Simulation summary

We ran PBEsol on TaNbO5 in P2/m ((001) plane strained biaxially by +2.4%) and found that its cell volume per atom is 18 Å3/atom.

When YGa2 in P6/mmm is calculated with PBE, the cell volume per atom is 21 Å3/atom. As measured, it has a volume of 21.10 Å³/atom (diffraction).